Computed values

When W2MoSnS8 (No. 187) is calculated with PET-OMat-S (machine-learned potential) (remark: doubtful: it includes the strain energy of another functional's geometry), the formation energy from the elements is -0.6 eV per atom.
When PbSi7 (R3m) is calculated with DFT (r2SCAN), the formation energy from the elements is 0.2 eV per atom.
We ran DFT (LDA) on Ga5AsSb4 (P4/mmm) and found that its formation energy from the elements is 0.1 eV per atom.
When CuSn3O4 (No. 99) is calculated with PBE+D3(BJ), the formation energy from the elements is -1.1 eV per atom.
We ran PW91 on CdMg2Sb2 (P-3m1) and found that its formation energy from the elements is -0.2 eV per atom.
We ran DFT-PBE on HfZrN2 (P-6m2) and found that its formation energy from the elements is -1.7 eV per atom.
We ran DFT-PBE on a free-standing 2D crystal of arsenic(III) selenide and found that its formation energy from the elements is -0.1 eV per atom.
When ordered NiGe0.5Si0.5 (No. 4) is calculated with vdW-DF-cx (remark: doubtful: it includes the strain energy of another functional's geometry), the formation energy from the elements is -0.3 eV per atom.
We ran MACE-MPA-0 (machine-learned potential) on paraelectric LN and found that its formation energy from the elements is -2.6 eV per atom. In the lab, LiNbO3 (rhombohedral, R3c) shows a formation enthalpy of -1342 kJ/mol (powder, 298 K, oxide melt solution calorimetry with thermochemical cycle).
When NaOH (Pbcm) is calculated with PBEsol+D3, the formation energy from the elements is -1.6 eV per atom. In the lab, NaOH (rhombic, Cmcm) shows a formation enthalpy of -425 kJ/mol (298 K).
We ran DFT-PBE on yttrium niobate (No. 125) (remark: doubtful: it includes the strain energy of another functional's geometry) and found that its formation energy from the elements is -3.2 eV per atom.
We ran DFT-PBE on LaMn4C (Amm2) and found that its formation energy from the elements is 0.1 eV per atom.
We ran DFT-PBEsol on AlGaP2Se8 (No. 5) and found that its formation energy from the elements is -0.3 eV per atom.
We ran MACE-MPA-0 (machine-learned potential) on BaMgOS (No. 160) and found that its formation energy from the elements is -1.9 eV per atom.
We ran PET-MAD-S 1.6 (machine-learned potential) on ZnAl (Pm-3m) and found that its formation energy from the elements is 0.1 eV per atom.
When LuSc4N5 (No. 87) is calculated with DFT (r2SCAN), the formation energy from the elements is -2.2 eV per atom.
When low-cristobalite aluminum orthophosphate is calculated with DFT (r2SCAN), the formation energy from the elements is -2.9 eV per atom. In experiments on AlPO4 (phase not stated), the formation enthalpy is -1733 kJ/mol, or -2.994 eV/atom (298 K).
When TiTaNbSi6 (P2) is calculated with SevenNet-l3i5 (machine-learned potential), the formation energy from the elements is -0.5 eV per atom.
We ran DFT-PBEsol on PdInSn (No. 38) and found that its formation energy from the elements is -0.3 eV per atom.
We ran DFT-PBEsol on SnSrTi2O6 (No. 99) and found that its formation energy from the elements is -2.8 eV per atom.
When FeIr2NbO8 (Imm2) is calculated with DFT (LDA), the formation energy from the elements is -1.9 eV per atom.
We ran DFT (r2SCAN) on Sr4GeBr4 (No. 215) (remark: doubtful: it includes the strain energy of another functional's geometry) and found that its formation energy from the elements is -1.7 eV per atom.
When HCrSe2 (No. 63) is calculated with DFT (LDA), the formation energy from the elements is -0.3 eV per atom.
When TaSi5Ge6 (Pmm2) is calculated with PET-OMAD-S (machine-learned potential), the formation energy from the elements is 0.2 eV per atom.
We ran SevenNet-l3i5 (machine-learned potential) on Sn2ScTaO6 (No. 123) and found that its formation energy from the elements is -2.2 eV per atom.
We ran DFT (LDA) on CsAlH4 (Pnma) (remark: doubtful: it includes the strain energy of another functional's geometry) and found that its formation energy from the elements is -0.3 eV per atom. In the lab, CsAlH4 (phase not stated) shows a formation enthalpy of -165 kJ/mol (298 K).
We ran DFT (r2SCAN) on ordered Si0.5Sn0.5 (No. 221) (remark: doubtful: it includes the strain energy of another functional's geometry) and found that its formation energy from the elements is 0.7 eV per atom.
We ran DFT-PBEsol on LiAsSe2 (No. 166) and found that its formation energy from the elements is -0.6 eV per atom.
We ran optB88-vdW on ZrSSe (No. 11) and found that its formation energy from the elements is -1.6 eV per atom.
We ran DFT-PBEsol on CaCdSi2O6 (C2/c) and found that its formation energy from the elements is -2.6 eV per atom.
We ran r2SCAN+D4 on NaBaLaTeO6 (F-43m) and found that its formation energy from the elements is -2.5 eV per atom.
We ran SCAN on Ge2SbGaTe5 (No. 156) (30% unlike-species pairs, P3m1 ordering) (remark: doubtful: it includes the strain energy of another functional's geometry) and found that its formation energy from the elements is -0.1 eV per atom.